| Formula | Space group | Case | Method | Result | lab value |
|---|---|---|---|---|---|
| tetragonal Ca₂Rh₃CuSb₄ | P-4m2 | - | r²SCAN | a 4.523 angstrom; c-axis length 10.47 angstrom | - |
| monoclinic MgGa₅ | C2/m | - | PBEsol | a 9.667 angstrom; b-axis lattice constant 4.009 angstrom; c-axis length 5.867 angstrom; density ρ 5.785 g/cc; average nearest-neighbor distance ⟨dNN⟩ 2.856 angstrom; lattice parameter β (conventional cell) 109.7 degrees | - |
| tetragonal Rb₂VCl₄Br₂ | I4/mmm | point defect Sr_Rb, 1 in 8 | r²SCAN | a 7.053 angstrom; c-axis length 10.52 angstrom | - |
| Sc2AsO | R-3m | - | r²SCAN | a 3.511 angstrom; c-axis length 17.33 angstrom | - |
| trigonal Pd₁₃Tl₉ | P-3m1 | - | r²SCAN | a 9.057 angstrom; c-axis length 5.713 angstrom | a = 8.958, c = 5.623 Å (diffraction) |
| tetragonal Mo₃B₂ | P4/mbm | - | r²SCAN | a 6.013 angstrom; c-axis length 3.143 angstrom | a = 6, c = 3.15 Å (U3Si2 type) |
| tetragonal Ni₂AuZn | P4/mmm | - | PBEsol | a 3.753 angstrom; c-axis length 3.591 angstrom | - |
| CaWO4 | C2/c | Ba substituting for Ca, 1 in 4 | r²SCAN | a 7.562 angstrom; b-axis lattice constant 11.62 angstrom; c-axis length 5.350 angstrom; ⟨dNN⟩ (dopant site, 8-fold coordination) 2.649 angstrom; relative variation of the volume per atom 7.291 % | - |